Calculated properties

ordered Ta0.5Nb0.5PtSe3Te [P3m1] by r2SCAN+rVV10 → density of states N(E) averaged over approximately EF ± 0.4 eV 0.339 states/eV per atom
LiYbCd [P-6m2], -3% uniaxial strain along [11-20] by DFT (r2SCAN) → cell length a 4.932 Å, lattice constant c 10.84 Å, ρ_calc 6.521 g cm⁻³, mean nearest-neighbour (NN) spacing 2.959 Å, shortest center-to-vertex distance in the Yb coordination polyhedron 3.287 Å, longest Yb–X distance (X = first-shell neighbor) 3.620 Å
ordered Ba2.5Sr0.5Ti2O7 [Amm2], at p = 4.5 GPa by DFT (r2SCAN) (remark: doubtful) → mh* (harmonic average over directions) 1.392 mₑ
Cs2MgBr2Cl2 [I4/mmm] by PET-MAD-S 1.6 (machine-learned potential) → formation energy from the elements -2.18 eV atom⁻¹
WTi2Ge2Si4 [C2/m] by DFT (r2SCAN) → formation energy from the elements -0.24 eV atom⁻¹
intermetallic Eu2Zn7Al [P-4m2] by hybrid DFT (HSE06) → net magnetization 1.45 μB per atom
intermetallic TaCoNi2 [Pmmn] by DFT (PBEsol) → density of states N(E) averaged over approximately EF ± 0.2 eV 0.557 states/eV per atom, E − E(Amm2) 27.44 meV atom⁻¹
zinc aluminate [P-42m] by DFT (PBEsol) → formation energy from the elements -2.51 eV atom⁻¹ [expt.: ZnAl2O4 (cubic, Fd-3m): formation enthalpy = -2067 kJ/mol]
zirconium molybdenum tin selenide ZrMo2SnSe8 [P2/m] by rev-vdW-DF2 → cell volume per atom 22.9 A^3/atom
strontium tin bromide Sr2SnBr8 [C2/m] by HLE17 → strong-absorption onset (α = 10 μm⁻¹) 2.767 eV, power reflection coefficient at 589 nm 11.57 %, n(589 nm) 1.980, extinction coefficient at 589 nm 0.275, n(193 nm) 2.416, extinction coefficient at 193 nm 0.631
calcium gold oxide CaAuO2 [Cmmm], lattice parameters set to SrAuO2 values by GAM → density of states N(E) averaged over approximately EF ± 0.2 eV 0.108 states/eV per atom
C4H4O2 [P21], at p = 1.5 GPa by HSE06+D3 → calculated direct gap Eg,dir 4.899 eV
intermetallic IrSn2 [Fm-3m], ε_biax = +0.75% in the (110) plane by DFT-LDA → cell volume per atom 21.2 A^3/atom [expt.: unstrained IrSn2 (Fm-3m): volume = 21.22 Å³/atom (diffraction)]
SnGe2C2 [Imm2] by DFT (PBEsol) → formation energy from the elements 1.07 eV atom⁻¹
Fe5Co3 [I4/mmm] by BLYP → calculated Eg 0.00 eV
intermetallic FeRhPd2 [P4/mmm], moments aligned in the same direction by LDA (VWN) → density of states N(E) averaged over approximately EF ± 0.4 eV 1.107 states/eV per atom, spin polarization near the Fermi level -16.02 %, maximum local spin moment 3.131 μB